{"formula": "BaSr2CdTe4", "sg": "Cmmm", "xc": "PBEsol", "hole effective mass mh* harmonically averaged over directions [m0]": 0.312, "G_VRH [GPa]": 17.17, "isotropic Young's modulus in the Voigt–Reuss–Hill (VRH) scheme [GPa]": 44.77, "νH": 0.304, "polycrystalline longitudinal sound velocity [km s⁻¹]": 3.321}
{"formula": "In2Sc3N5", "sg": "C2/m", "xc": "LC-ωPBE", "lowest optical phonon frequency at Γ (imaginary shown as negative) [1/cm]": 135.7}
{"formula": "MgTiAuZn", "sg": "F-43m", "case": "on the lattice of MgZrAuZn", "xc": "HSE06", "lowest optical phonon frequency at Γ (imaginary shown as negative) [1/cm]": 75.25}
{"formula": "RbLiZrF6", "sg": "P312", "xc": "HSE06", "remark": "doubtful", "electron band mass [m0]": 2.21}
{"formula": "AuLiCuPSe4", "sg": "I-4", "xc": "optB88-vdW", "volume per atom [A^3/atom]": 23.4}
{"formula": "Ti2In", "sg": "Cmcm", "case": "-0.75% biaxial strain in the (001) plane", "xc": "PET-OMat-S (machine-learned potential)", "volume per atom [A^3/atom]": 18.5}
{"formula": "Sr2YAgSe4", "sg": "P2/m", "xc": "MS0", "hole effective mass mh* harmonically averaged over directions [m0]": 0.542}
{"formula": "LaAgZn2", "sg": "R3m", "xc": "MACE-MPA-0 (machine-learned potential)", "formation energy from the elements [eV atom⁻¹]": -0.27}
{"formula": "ZrSnO4", "sg": "Cmmm", "case": "at 2 GPa", "xc": "HISS", "calculated Eg [eV]": 5.10}
{"formula": "ZnSnSSe", "sg": "Cm", "xc": "r2SCAN", "formation energy from the elements [eV atom⁻¹]": -0.54}
{"formula": "Lu2S3", "sg": "Pnma", "xc": "DSH", "calculated Eg [eV]": 1.84, "measured": "Lu2S3 (R-3c): band gap 3.44 eV (295 K, optical absorption edge)"}
{"formula": "Zr6Ga2FeN3", "sg": "C2/m", "xc": "optB86b-vdW", "net magnetic moment μ [μ_B/atom]": 0.15}
{"formula": "LiLu2RuO6", "sg": "P21/c", "case": "-0.8% uniaxial strain along [010]", "xc": "HSE06", "calculated Eg [eV]": 2.22}
{"formula": "HfZrN2O", "sg": "I4mm", "case": "+1.5% uniaxial strain along [110], other dimensions held", "xc": "r2SCAN", "average nearest-neighbor distance [Å]": 2.031, "shortest Hf–neighbor distance in the first coordination shell [Å]": 1.942, "first-shell Hf bond distance (max.) [Å]": 2.150}
{"formula": "ScMoN3", "sg": "Ama2", "case": "+4.5% biaxial strain in the (100) plane", "xc": "r2SCAN", "calculated direct gap Eg,dir [eV]": 1.764}
{"formula": "Ag2ZnSiS4", "sg": "I-42m", "xc": "PET-OMat-S (machine-learned potential)", "lowest optical phonon frequency at Γ (imaginary shown as negative) [1/cm]": 48.24, "average lattice thermal conductivity at room temperature [W/m·K]": 1.075, "300 K lattice thermal conductivity (LTC) transverse to the c axis [W/m·K]": 1.185, "c-axis κ_lat at room temperature [W/m·K]": 0.854, "isotopically pure lattice thermal conductivity κ_pure at room temperature, averaged over x, y and z [W/m·K]": 1.082}
{"formula": "MoNbAl6", "sg": "C2/m", "xc": "r2SCAN", "near-Fermi-level density of states (DOS, window half-width ≈ 0.2 eV) [states/eV per atom]": 0.167, "spin polarisation in the vicinity of the Fermi level [%]": 11.41, "maximum atom-resolved spin moment [μB]": 0.525}
{"formula": "Tl3VSe4", "sg": "I-43m", "xc": "r2SCAN+SOC", "formation energy from the elements [eV atom⁻¹]": -0.61}
{"formula": "Rh2Cu3", "sg": "I4/mmm", "xc": "PET-OMat-S (machine-learned potential)", "elastic stiffness constant C44 [GPa]": 101.0, "νH": 0.343, "polycrystalline longitudinal sound velocity [km s⁻¹]": 4.959, "polycrystalline transverse sound velocity [km s⁻¹]": 2.424, "ΘD (elastic) [K]": 346.1}
{"formula": "Bi2TeO6", "sg": "Ccce", "case": "on the lattice of Bi2SeO6", "xc": "PBEsol", "lowest optical phonon frequency at Γ (imaginary shown as negative) [1/cm]": -68.40}
{"formula": "Ti", "sg": "P6/mmm", "case": "-1.5% uniaxial strain along [0001]", "xc": "MEAM (force field)", "lowest optical phonon frequency at Γ (imaginary shown as negative) [1/cm]": 73.33}
{"formula": "Ca3AsBrCl2", "sg": "P4/mmm", "xc": "LDA", "hole effective mass mh* harmonically averaged over directions [m0]": 0.365}
{"formula": "LuInSe2", "sg": "R-3m", "xc": "HSE06", "calculated direct gap Eg,dir [eV]": 2.001}
{"formula": "TiIrRhSn", "sg": "I-4m2", "xc": "SevenNet-0 (machine-learned potential)", "volume per atom [A^3/atom]": 16.0}
{"formula": "Ga2Y3N5", "sg": "R3m", "xc": "PBEsol", "volume per atom [A^3/atom]": 15.3}
{"formula": "BaNiO3", "sg": "Pm-3m", "xc": "r2SCAN", "calculated Eg [eV]": 0.00}
{"formula": "Ge5SSe2Te2", "sg": "R3m", "case": "-1% biaxial strain in the (0001) plane", "xc": "r2SCAN", "a [Å]": 3.964, "unit cell dimension c [Å]": 54.57, "density [g/cm3]": 5.424, "average nearest-neighbor distance [Å]": 2.667, "shortest Te–neighbor distance in the first coordination shell [Å]": 2.754, "first-shell Te bond distance (max.) [Å]": 3.323}
{"formula": "Ru2NiAl3", "sg": "P-3m1", "case": "+3% biaxial strain in the (0001) plane", "xc": "r2SCAN", "a [Å]": 4.290, "unit cell dimension c [Å]": 5.006, "density [g/cm3]": 7.113, "average nearest-neighbor distance [Å]": 2.493, "shortest Ni–neighbor distance in the first coordination shell [Å]": 2.503, "first-shell Ni bond distance (max.) [Å]": 2.622}
{"formula": "Ni4Au", "sg": "R-3m", "case": "at 4 GPa", "xc": "HSEsol", "remark": "doubtful: the cell isn't fully relaxed", "net magnetic moment μ [μ_B/atom]": 0.70}
{"formula": "La4Ti3O12", "sg": "R-3", "case": "+1.5% biaxial strain in the (0001) plane", "xc": "PBEsol", "lowest optical phonon frequency at Γ (imaginary shown as negative) [1/cm]": 81.22, "relative permittivity εr (electronic contribution, averaged over directions)": 6.098, "zero-frequency electronic refractive index (directional average)": 2.470, "signed birefringence (nε − nω)": -0.182}
{"formula": "ZnAgCu", "sg": "P3m1", "xc": "r2SCAN+D3(BJ)", "volume per atom [A^3/atom]": 14.0}
{"formula": "CdBe3SeTe3", "sg": "R3m", "case": "at 2 GPa", "xc": "PET-OMAD-S (machine-learned potential)", "volume per atom [A^3/atom]": 22.7}